Calculated properties

MACE-MPA-0+D3(BJ) (machine-learned potential) run on KNa4CuO2Se [No. 123], +1.5% [001] uniaxial strain finished: average volume per atom = 21.0 Å³ per atom
r2SCAN run on Sc2Mn3Ir [No. 166] (remark: doubtful: it relaxed to a cell whose proportions differ from the given one's by over 8%) finished: average volume per atom = 16.5 Å³ per atom
HISS+SOC run on ScZrRh2 [No. 123] finished: average volume per atom = 17.1 Å³ per atom
HSEsol run on MgCu2Zn3 [Cmmm] finished: average volume per atom = 14.8 Å³ per atom
HSE06 run on Mg2Pb2SnS5 [No. 160] finished: average volume per atom = 22.5 Å³ per atom
PET-OMat-S (machine-learned potential) run on Mg6SiO8 [No. 225] finished: average volume per atom = 9.9 Å³ per atom
PBEsol run on SrSnSSe [No. 25] finished: average volume per atom = 27.2 Å³ per atom
HSE06 run on CdGa2GeAs4 [No. 121] finished: average volume per atom = 24.1 Å³ per atom
PET-OMat-S (machine-learned potential) run on ReAlSn [No. 107] finished: average volume per atom = 16.8 Å³ per atom
r2SCAN+D3(BJ) run on 3R-MoS2 [R3m], -1.5% uniaxial strain along [11-20] finished: average volume per atom = 17.7 Å³ per atom [measured: unstrained MoS2 (R3m): volume 17.61 Å³/atom (diffraction)]
r2SCAN run on FeNi3 [I4/mmm] finished: average volume per atom = 10.8 Å³ per atom [measured: FeNi3 (Pm-3m): volume 11.14 Å³/atom (diffraction)]
r2SCAN+rVV10 run on Ti4NiCu [P4/mmm] finished: average volume per atom = 14.7 Å³ per atom
r2SCAN run on CsInBr2 [No. 166], +1.5% (0001) biaxial strain finished: average volume per atom = 42.6 Å³ per atom
r2SCAN run on TaPt5 [No. 12], +3% (001) biaxial strain finished: average volume per atom = 15.9 Å³ per atom
r2SCAN run on Y2ScRh3Ni3In3 [No. 44] finished: average volume per atom = 17.0 Å³ per atom
PET-MAD-S 1.6 (machine-learned potential) run on Mg2HgZnS4 [No. 115] finished: average volume per atom = 22.7 Å³ per atom
PBEsol run on Sr2CaSbBr3 [No. 123] finished: average volume per atom = 34.9 Å³ per atom
vdW-DF3-opt1 run on SrPtTeO6 [No. 149], -4.5% (0001) biaxial strain finished: average volume per atom = 13.7 Å³ per atom
PET-MAD-S 1.6 (machine-learned potential) run on Al2SnSe [No. 122], +3% (110) biaxial strain finished: average volume per atom = 27.9 Å³ per atom
HSE06 run on CsZnInBr5Cl [P1] finished: average volume per atom = 36.9 Å³ per atom
HISS+SOC run on Ag4TiTe4 [No. 121], -1.5% (110) biaxial strain finished: average volume per atom = 29.3 Å³ per atom
PBEsol run on RhTeS2 [No. 12], +2.4% (001) biaxial strain finished: average volume per atom = 21.3 Å³ per atom
r2SCAN+D3(BJ) run on TaB2F8 [No. 12] finished: average volume per atom = 13.7 Å³ per atom
r2SCAN+D3(BJ) run on ScOCl [No. 59] finished: average volume per atom = 18.4 Å³ per atom
OFR2 run on SrMgAgSn2 [No. 119] finished: average volume per atom = 25.7 Å³ per atom
AM05 run on Ba2Au2SnAs [P-6m2] finished: average volume per atom = 28.9 Å³ per atom
optPBE-vdW run on VZn7 [No. 225] finished: average volume per atom = 14.9 Å³ per atom
SevenNet-l3i5 (machine-learned potential) run on LaNi2Ga5 [No. 71] finished: average volume per atom = 17.1 Å³ per atom
r2SCAN run on AlB4N5 [No. 44] finished: average volume per atom = 6.7 Å³ per atom
HISS+SOC run on Sc2Al [No. 139] finished: average volume per atom = 21.3 Å³ per atom
PBEsol run on TaC [Cmcm] finished: average volume per atom = 12.0 Å³ per atom [measured: TaC (Fm-3m): volume 11.04 Å³/atom (diffraction)]
PBEsol run on MgZnO2 [No. 186], at 6 GPa finished: average volume per atom = 11.4 Å³ per atom